Simulation summary

## spinel LiTi$_2$O$_4$ (#227)
DFT-r2SCAN results
remark: the same as without the splitting, since it is a metal in r²SCAN
highest Γ-point phonon frequency including LO-TO splitting: 639 cm^-1

## cubic Y2O3 (Ia-3)
PBE0 results
calculated minimum direct energy gap: 6.43 eV
observed: band gap 5.5 eV (bixbyite)